β-YF3-type GdF3: theory against experiment

### Density
| source | value | notes |
|---|---|---|
| PBEsol | 7.18 g/cm³ | calculated |
| r2SCAN | 7.08 g/cm³ | calculated |
| measured | 7.05 g/cm³ | - |
| measured | 7.047 g/cm³ | - |
| measured | 7 g/cm³ | 293 K |

### Formation energy
| source | value | notes |
|---|---|---|
| PBEsol | -4.095 eV/atom | calculated |
| r2SCAN | -4.412 eV/atom | calculated |
| SevenNet-l3i5 (machine-learned potential) | -4.12 eV/atom | calculated |
| measured | -404 kcal/mol, or -4.38 eV/atom | formation enthalpy, 298 K |

### Net moment
| source | value | notes |
|---|---|---|
| PBEsol+SOC | 1.739 μB/atom | calculated |
| HSE06 | 1.75 μB/atom | calculated |
| r2SCAN | 1.75 μB/atom | calculated |
| N12 | 1.75 μB/atom | calculated |
| HSEsol | 1.75 μB/atom | calculated |
| TASK | 1.75 μB/atom | calculated |
| PBEsol | 1.75 μB/atom | calculated |
| measured | 1.75 μB | saturation moment per atom, powder, 2 K, VSM magnetometry |